Calculated properties

## Ag6TeO6 (No. 148)
r²SCAN results
energy above the convex hull: 0.0 meV atom⁻¹
cohesive energy: 3.29 eV/atom
ρ: 7.78 g cm⁻³
heat of formation with spin-orbit effects included: -0.473 eV/atom

## YSiBO5 (No. 152)
r²SCAN results
average atomic basin volume of yttrium from Bader analysis: 12.6 Å³
average atomic basin volume of silicon from Bader analysis: 2.8 Å³
average atomic basin volume of boron from Bader analysis: 1.1 Å³
average atomic basin volume of oxygen from Bader analysis: 13.4 Å³

## CaCuMnSe3 (No. 11)
r²SCAN results
enthalpy of formation: -1.08 eV/atom

## Cs4ThMo4O16 (No. 13)
r²SCAN results
average volume per atom: 19.4 Å³ per atom
experimental value: volume = 19.25 Å³/atom (293 K, diffraction)

## MgInBi (No. 62)
r²SCAN+rVV10 results
shear modulus: 8.3 GPa
Young's modulus: 23.1 GPa
negative ratio of transverse to axial strain: 0.40
ρ: 6.87 g cm⁻³
incompressibility K: 35.5 GPa
Ranganathan–Ostoja-Starzewski anisotropy index: 7.0

## Zr3PdPt2Ga2Al (No. 38)
r²SCAN results
bulk modulus B_0: 162 GPa

## Ba2PtAg2 (No. 12)
r²SCAN results
closest Ag–Ag contact distance: 2.73 angstrom
distance between the nearest platinum and silver atoms: 2.76 angstrom
distance between the nearest barium and platinum atoms: 3.23 angstrom

## Sr5Sn4 (C2/m)
r²SCAN results
shear modulus: 22.3 GPa
Young's modulus: 54.4 GPa
negative ratio of transverse to axial strain: 0.22
ρ: 4.68 g cm⁻³
incompressibility K: 31.9 GPa
Ranganathan–Ostoja-Starzewski anisotropy index: 0.53

## Zn7Al (P-6m2)
r²SCAN results
real dielectric function ε_1(633 nm): -35
ε_2 at 633 nm: 62

## Ag4SbTe2 (No. 5)
r²SCAN+rVV10 results
worst-axis ρ_0λ: 75.7 ×10⁻¹⁶ Ω m²

## Pb2Cu3O2(NO3)2(SeO3)2 (No. 36)
r²SCAN+U+rVV10 results
net magnetization: 0.13 μB/atom

## Y3Ir2 (No. 167)
r²SCAN results
average atomic basin volume of yttrium from Bader analysis: 18.4 Å³
average atomic basin volume of iridium from Bader analysis: 37.1 Å³

## VFeCoGe (No. 216)
r²SCAN results
remark: metallic, and in good metals electrons carry most of the heat
B/G: 2.29
longitudinal elastic wave velocity (v_l): 6.35 km s⁻¹
transverse sound velocity: 3.34 km s⁻¹
average sound speed v_avg: 3.73 km s⁻¹
Debye temperature: 490 K
minimum lattice thermal conductivity: 1.4 W/mK

## pyrite-type PdS2 (Pa-3)
r²SCAN results
g(E_F): 0.61 per eV per atom

## Y2PdAu (P21/m)
r²SCAN results
calculated band gap with SOC: 0.00 eV

## ScNiB2 (No. 62)
r²SCAN results
number of electrons in occupied 3d states per Sc atom: 1.8
centre of gravity of the occupied Sc 3d states with respect to the Fermi energy: -2.60 eV
number of electrons in occupied 3d states per Ni atom: 8.7
centre of gravity of the occupied Ni 3d states with respect to the Fermi energy: -2.69 eV
number of electrons in occupied 2p states per B atom: 2.7
centre of gravity of the occupied B 2p states with respect to the Fermi energy: -4.01 eV

## SrRh2Si (No. 194)
r²SCAN results
real dielectric function ε_1(633 nm): -5.0
ε_2 at 633 nm: 17

## GaCrF5 (C2/c)
r²SCAN+U results
largest local spin moment inside an integration sphere: 3.11 Bohr magnetons

## CaScSi2 (No. 38)
r²SCAN results
enthalpy of formation: -0.63 eV/atom

## Pt2AgAu9 (No. 123)
r²SCAN results
lightness in the CIE L*a*b* color space: 81
CIE a*: 1
CIELAB b* (+ yellow, − blue): 2
C*: 2

## Rh2IrIn3 (No. 65)
r²SCAN results
average volume per atom: 16.6 Å³ per atom

## MgWFe4 (No. 216)
r²SCAN results
shear modulus: 97.0 GPa
Young's modulus: 240 GPa
negative ratio of transverse to axial strain: 0.24
ρ: 9.15 g cm⁻³
incompressibility K: 153 GPa
Ranganathan–Ostoja-Starzewski anisotropy index: 0.18

## C11H11BrO2S (No. 2)
r²SCAN+rVV10 results
energy above the convex hull: 274 meV atom⁻¹
cohesive energy: 4.73 eV/atom
ρ: 1.75 g cm⁻³

## C12H22Br2MgN10O6 (No. 2)
HSE results
calculated E_g^dir: 3.88 eV
calculated band gap with SOC: 3.82 eV

## CsRb2TeF (P4/mmm)
HSE results
calculated E_g^dir: 2.96 eV
calculated band gap with SOC: 2.70 eV
calculated SOC-corrected minimum direct gap: 2.70 eV

## CsNaHgSe2 (No. 67)
r²SCAN+rVV10 results
mean atoms-in-molecules (AIM) charge on Cs: 0.81 e
mean atoms-in-molecules (AIM) charge on Na: 0.83 e
mean atoms-in-molecules (AIM) charge on Hg: 0.21 e
mean atoms-in-molecules (AIM) charge on Se: -0.92 e

## FeAl2I8 (No. 12)
r²SCAN+U+rVV10 results
enthalpy of formation: -0.66 eV/atom

## RhPtSn2 (Pmc21)
r²SCAN results
stiffness matrix element C44: 79.5 GPa
stiffness matrix element C55: 90.8 GPa
stiffness matrix element C66: 48.5 GPa

## CaY2Po4 (No. 10)
r²SCAN+rVV10 results
enthalpy of formation: -1.42 eV/atom

## SrSc5Al3 (No. 193)
r²SCAN results
shear modulus: 43.2 GPa
Young's modulus: 104 GPa
negative ratio of transverse to axial strain: 0.21
ρ: 3.14 g cm⁻³
incompressibility K: 58.9 GPa
Ranganathan–Ostoja-Starzewski anisotropy index: 0.05

## Ni7Pt2Cu (No. 2)
r²SCAN results
plasma frequency: 4.75 eV
rms band velocity at the Fermi level: 3.58 ×10⁵ m/s
electrical resistivity times electron MFP: 10.8 ×10⁻¹⁶ Ω m²
ħω_p,min: 4.56 eV
maximum plasma frequency: 5.04 eV
ρ × λ (best axis): 10.3 ×10⁻¹⁶ Ω m²

## Fe3Rh (No. 123)
r²SCAN + SOC results
magnetocrystalline anisotropy constant: 0.67 MJ/m³
MCA energy: 0.070 meV per magnetic atom
anisotropy field B_a: 0.76 T
magnetic hardness parameter κ: 0.41
BH_max limit: 884 kJ/m³
magnetization due to electron spin: 2.22 T
experimental value: Fe0.75Rh0.25 (alloy): saturation moment per atom = 2.39 μB (0 K)